First-principles data

In3BAs4 in R-3m, at 6 GPa
functional: SOGGA
cell volume per atom: 18.3 Å3/atom

MoMn3B4 in Pm
functional: PET-OMat-S (machine-learned potential)
cell volume per atom: 9.0 Å3/atom

KMgBiI6 in P312, under biaxial strain of +1.5% in the (0001) plane
functional: PET-OMAD-S (machine-learned potential)
cell volume per atom: 43.2 Å3/atom

C6H4N2Se in P21/c
functional: r2SCAN+rVV10
cell volume per atom: 11.7 Å3/atom
measured: volume = 12.63 Å³/atom (291 K, diffraction)

ZrSi3O8 in Cmmm
functional: TM
cell volume per atom: 9.1 Å3/atom

RbAgPtF6 in P312
functional: PET-MAD-S 1.6 (machine-learned potential)
cell volume per atom: 19.5 Å3/atom

Pd5Ag in C2/m
functional: EAM (force field)
cell volume per atom: 15.0 Å3/atom

Au, under biaxial strain of +1.5% in the (111) plane
functional: PET-OMAD-S (machine-learned potential)
cell volume per atom: 17.1 Å3/atom
measured: unstrained Au (Fm-3m): volume = 16.88 Å³/atom (293 K, diffraction)

4H-SnS2, pressure: 6 GPa
functional: rev-vdW-DF2
cell volume per atom: 20.3 Å3/atom

C8H6S2 in P21/c, +1.5% axial strain in the [001] direction
functional: HSE06+D3
cell volume per atom: 12.0 Å3/atom
measured: unstrained C8H6S2 (P21/c): volume = 11.85 Å³/atom (173 K, diffraction)

Sn3Ge7Si2 in Cm, -2% biaxial strain in the (010) plane
functional: PET-OMat-S (machine-learned potential)
cell volume per atom: 25.5 Å3/atom

Ti2MoNi in Fm-3m
functional: DFT (r2SCAN)
cell volume per atom: 14.4 Å3/atom

Ta2V3W in R-3m, under biaxial strain of +1% in the (11-20) plane
functional: hybrid DFT (HSE06)
cell volume per atom: 15.5 Å3/atom

Co2Ga2S5 in P63/mmc
functional: rev-vdW-DF2
cell volume per atom: 17.4 Å3/atom

Li4CrFe3O8 in P2/m
functional: DFT (PBEsol)
remark: doubtful
cell volume per atom: 8.1 Å3/atom

C26H8Br2F14N2O4 in P-1, pressure: 1 GPa
functional: HSE06+D3
cell volume per atom: 10.9 Å3/atom
measured: C26H8Br2F14N2O4 (P-1) at ambient pressure: volume = 11.57 Å³/atom (100 K, diffraction)

ordered Ga0.2In0.6Al0.2N in R3m, -2.25% axial strain in the [11-20] direction
functional: GFN1-xTB (tight binding)
cell volume per atom: 15.2 Å3/atom

UIr3B2 in P6/mmm, +1.5% uniaxial strain along [0001]
functional: hybrid DFT (HSE06)
cell volume per atom: 13.5 Å3/atom
measured: unstrained UIr3B2 (P6/mmm): volume = 13.24 Å³/atom (diffraction)

TiNiPt2AlGa in Pmm2, Pmm2 order with 0% unlike pairs
functional: MACE-MPA-0 (machine-learned potential)
cell volume per atom: 14.4 Å3/atom

Rh7Zn in Fm-3m
functional: hybrid DFT (HSE06)
cell volume per atom: 13.5 Å3/atom

hexagonal La2O3 in P-3m1
functional: TM
cell volume per atom: 16.2 Å3/atom
measured: La2O3 (Ia-3): volume = 18.62 Å³/atom (diffraction)

BiS in P-3m1
functional: DFT-LDA
cell volume per atom: 25.8 Å3/atom

Zr2PdMn3Al2 in P3m1, +0.8% biaxial strain in the (10-10) plane
functional: SevenNet-0 (machine-learned potential)
cell volume per atom: 16.0 Å3/atom

ordered In0.75Ga0.25P0.75Sb0.25 in Cm
functional: PET-OMAD-S (machine-learned potential)
cell volume per atom: 26.0 Å3/atom